Calculated properties

GGA-PBEsol run on SiGe11 in P3m1 finished: bulk modulus = 69 GPa
rev-vdW-DF2 run on GeAs2CSe5 in P3m1 (remark: doubtful: the gap is so narrow that the bands may be crossed or inverted) finished: calculated band gap = 0.11 eV
GGA-PBEsol run on Pb3Ge2Se5 in R-3m, at 0.5 GPa finished: lattice constant a = 4.131 Å, lattice constant c = 51.24 Å, density = 7.644 g/cm³, mean distance to the nearest neighbour = 2.894 Å, shortest distance from Se to its first shell of neighbours = 2.814 Å, longest distance from Se to its first shell of neighbours = 3.022 Å
r²SCAN run on InNaS in P4/mmm finished: density of states within about 0.2 eV of the Fermi level = 0.315 states/eV per atom, mean Fermi velocity = 6.223 10⁵ m/s
r²SCAN run on K3PS2Se2 in Fmm2 finished: electron effective mass = 0.84 electron masses
LAK run on KYHf2O6 in Amm2 finished: electron effective mass = 1.16 electron masses
GGA-PBE run on AuSn2 in Pbca, +1.5% biaxial strain in the (001) plane finished: volume = 25.9 Å³ per atom; vs expt.: unstrained AuSn2 (Pbca): volume 23.72 Å³/atom (diffraction)
rigid-ion Morse (force field) run on BST50 in Imm2 (remark: doubtful) finished: volume = 12.5 Å³ per atom
AM05 run on RbSr3AsSe2 in P4/mmm, -1% biaxial strain in the (001) plane finished: volume = 35.7 Å³ per atom
SevenNet-l3i5 (machine-learned potential) run on Zr2OsCu in P4/mmm, -1.6% uniaxial strain along [110] (remark: doubtful: it relaxed to a cell whose proportions differ from the given one's by over 8%) finished: volume = 17.7 Å³ per atom
SCAN run on Mg2CdZn2O5 in R3m (remark: doubtful: it includes the strain energy of another functional's geometry) finished: formation energy = -2.03 eV per atom
GGA-PBEsol run on GdBrCl2 in Pm, on the lattice of LaBrCl2 finished: mean distance to the nearest neighbour = 2.911 Å, mean distance from the Gd site to its 9 nearest neighbours = 2.945 Å
r2SCAN+D3(BJ) run on NaAsF4 in R-3m (remark: doubtful: it includes the strain energy of another functional's geometry) finished: formation energy = -2.28 eV per atom
GGA-PBE run on MgZn4O5 in R3m finished: volume = 12.4 Å³ per atom
GGA-PBEsol run on BeZnSe2 in P3m1, +3% shear strain between [1-100] and [0001] finished: lowest optical phonon at the zone centre (negative if imaginary) = 70.40 cm⁻¹
GGA-PBEsol run on ZrRuGe2Si2 in C2, -3% uniaxial strain along [010] finished: calculated band gap = 0.00 eV
rev-vdW-DF2 run on lead metastannate in Pm-3m, at 5 GPa (remark: doubtful) finished: hole mass (harmonic mean over directions) = 1.416 m_e
PBE+D3(BJ) run on WMoS2Se2 in Pm finished: formation energy = -0.80 eV per atom
PBE+D3(BJ) run on SbNbP2Cl2 in P-6m2, at 1 GPa finished: lattice constant a = 3.678 Å, lattice constant c = 11.77 Å, density = 4.186 g/cm³, mean distance to the nearest neighbour = 2.651 Å, shortest distance from Cl to its first shell of neighbours = 2.901 Å, longest distance from Cl to its first shell of neighbours = 2.901 Å
r²SCAN run on Ga2NP in R3m (remark: doubtful: it includes the strain energy of another functional's geometry) finished: formation energy = -0.31 eV per atom
GGA-PBE run on WGe2O6 in C222 finished: density of states within about 0.2 eV of the Fermi level = 0.188 states/eV per atom
GGA-PBEsol run on CoPd3Si8 in Pmmm finished: density of states within about 0.4 eV of the Fermi level = 0.251 states/eV per atom
Stillinger-Weber (force field) run on CdHgZnTe3 in Cm, Cm order with 57% unlike pairs finished: energy relative to the Cm order with 71% unlike pairs = -0.010 meV/atom
GGA-PBE run on AgAuO in Cmme finished: hole mass (harmonic mean over directions) = 0.290 m_e
EAM (force field) run on Cu2PtNi in Cmmm finished: volume = 11.7 Å³ per atom
GGA-PBEsol run on TaNbCN in R-3m, R-3m order with 12% unlike pairs finished: density = 11.50 g/cm³, mean distance to the nearest neighbour = 2.185 Å, lattice constant a = 3.126 Å, lattice constant c = 61.42 Å
GGA-PBE run on Cs6OBr4 in R-3c finished: density = 3.748 g/cm³, mean distance to the nearest neighbour = 3.206 Å, lattice constant a = 14.04 Å, lattice constant c = 17.66 Å, mean distance from the Br site to its first shell of neighbours = 3.808 Å
LDA run on CdZnTe2 in R3m, -1.5% biaxial strain in the (0001) plane (remark: without LO-TO splitting) finished: highest zone-center phonon = 185 cm⁻¹
PBE+D3(BJ) run on lanthanum silver oxysulfide in P3m1, +6.75% shear strain between [1-100] and [0001] finished: energy relative to the unstrained cell = 1.978 meV/atom, shear stress = 0.427 GPa
HSE run on CsCdI2Br in Fmmm finished: calculated band gap = 2.35 eV
SevenNet-l3i5 (machine-learned potential) run on YScGa4N6 in Cm (remark: without LO-TO splitting) finished: highest zone-center phonon = 626 cm⁻¹
GW (G0W0@PBE) run on cubic SrTiO3 in Pm-3m finished: calculated band gap = 3.42 eV; vs expt.: band gap 3.2 eV (bulk)